Calculated properties

HISS+SOC run on barium nickelate (space group P6₃mc), under uniaxial strain of +2.4% in the [11̄00] direction finished: theoretical bandgap energy = 3.70 eV
hybrid DFT (HSE06) run on VLiTe₂ (space group P6₃/mmc) finished: unit cell dimension a = 3.650 angstrom, cell length c = 14.61 angstrom, mass per unit volume = 6.172 g/cm^3, mean nearest-neighbour distance = 2.737 angstrom, shortest Te nearest-neighbour distance = 2.684 angstrom, first-shell Te bond distance (max.) = 2.898 angstrom
SevenNet-0 (machine-learned potential) run on Cu2SnGeAs4 (space group I-4) finished: Hill-averaged shear modulus GH = 7.34 GPa, Young's modulus E in the Hill approximation = 21.17 GPa, highest Γ-point phonon frequency of the simulation cell = 217.9 cm-1, formation energy referenced to the I4̄2d phases of CuGeAs₂ and CuSnAs₂ = 4.909 meV atom⁻¹, Poisson's ratio νH in the Hill approximation = 0.443
DFT-PBEsol run on LuCo4Ga (space group F-43m) finished: density of states within about 0.2 eV of the Fermi energy = 1.360 states/eV per atom, spin polarisation of the electronic states near the Fermi level = -54.60 %, max. atomic spin moment ms = 1.114 μ_B
vdW-DF3-opt2 run on HfZrTiS6 (space group P3m1) finished: heat of formation = -1.64 eV per atom
vdW-DF-cx run on Ga₃Sc₂La (space group P4/mmm), biaxial ε∥ = +1.6%, (001) plane (remark: without LO-TO splitting) finished: highest phonon wavenumber at q = 0 (without LO–TO splitting) = 229 cm-1
HSE06+D3(BJ) run on Hf₂SiPTe₂ (space group P4̄m2) finished: density of states within about 0.4 eV of the Fermi energy = 0.192 states/eV per atom
LDA+SOC run on CuAl7 (space group P4/mmm), on the lattice of AgAl7 (remark: doubtful) finished: density of states within about 0.2 eV of the Fermi energy = 0.378 states/eV per atom
DFT (r2SCAN) run on bismuth oxyselenide (space group I4/mmm), 7.5 GPa finished: unit cell dimension a = 3.822 angstrom, cell length c = 11.87 angstrom, mass per unit volume = 10.14 g/cm^3, mean nearest-neighbour distance = 2.470 angstrom, shortest Se nearest-neighbour distance = 3.196 angstrom, first-shell Se bond distance (max.) = 3.822 angstrom; vs experimental value: Bi2O2Se (I4/mmm) at ambient pressure: a = 3.891, c = 12.213 Å (diffraction)
HISS run on PdPtHf₂ (space group P4/mmm) finished: density of states within about 0.2 eV of the Fermi energy = 0.594 states/eV per atom, Fermi-surface average of vF = 6.372 10⁵ m/s
DFT-PBEsol run on AlBN₂ (space group P4̄m2), biaxial ε∥ = -0.75%, (110) plane finished: lowest optical-branch frequency at the BZ center (negative for an imaginary mode) = 421.8 cm-1, average lattice thermal conductivity at 300 K = 128.5 W/(m K), lattice thermal conductivity perpendicular to the c axis at 300 K = 135.7 W/(m K), lattice thermal conductivity parallel to c (300 K) = 114.0 W/(m K), orientation-averaged phonon thermal conductivity at 300 K for isotopically pure material = 131.6 W/(m K)
rev-vdW-DF2 run on magnesium boron nitride (space group P6₃/mmc), biaxial ε∥ = +0.75%, (0001) plane finished: total energy per atom referenced to zero strain = 0.954 meV atom⁻¹, average in-plane stress (σxx + σyy)/2 (tensile > 0) = 1.538 GPa
hybrid DFT (HSE06) run on Cd₂Pd₃ (space group I4/mmm) finished: heat of formation = -0.50 eV per atom
DFT (r2SCAN) run on W3Mo5 (space group Fmmm) finished: unit cell dimension a = 6.315 angstrom, b = 8.932 angstrom, cell length c = 8.934 angstrom, mass per unit volume = 13.59 g/cm^3, mean nearest-neighbour distance = 2.735 angstrom
TM run on chalcopyrite copper aluminum sulfide (space group I4̄2d) finished: heat of formation = -0.79 eV per atom
DFT-PBEsol run on Hf₃GeO₈ (space group P4̄3m) finished: bulk elastic modulus = 248 GPa
PET-OMat-S (machine-learned potential) run on W₃NbCN₃ (space group Pmm2) finished: heat of formation = -0.48 eV per atom
RPA@r2SCAN run on MoRu2Al (space group P4/mmm) finished: heat of formation = -0.36 eV per atom
GFN1-xTB (tight binding) run on InGa2N3 (space group Imm2) finished: mean atomic volume = 14.1 Å3/atom
DFT-PBEsol run on Sr₄PBiO (space group I4mm) finished: mean atomic volume = 28.5 Å3/atom
hybrid DFT (HSE06) run on SnCdLi₂Te₄ (space group I4̄2m) finished: theoretical bandgap energy = 1.62 eV
SevenNet-0 (machine-learned potential) run on SnTi₂PbO₆ (space group Amm2), (001) biaxial strain, ε∥ = +3.6%, ε⊥ = 0 finished: total energy per atom referenced to zero strain = 24.82 meV atom⁻¹, average in-plane stress (σxx + σyy)/2 (tensile > 0) = 7.149 GPa
RS-DDH run on RbAg3Te2 (space group P-3m1), +1.6% biaxial strain in the (0001) plane finished: theoretical min. direct gap = 3.216 eV
DFT (LDA) run on Cr₃Sr₂As₂O₂ (space group I4̄m2), (001) biaxial strain, ε∥ = -3%, ε⊥ = 0 finished: density of states within about 0.2 eV of the Fermi energy = 0.605 states/eV per atom, spin polarisation of the electronic states near the Fermi level = 44.21 %, max. atomic spin moment ms = 2.988 μ_B; vs experimental value: unstrained Cr3Sr2As2O2 (I4/mmm): ordered moment 3.34 μB (for Cr, neutron powder diffraction)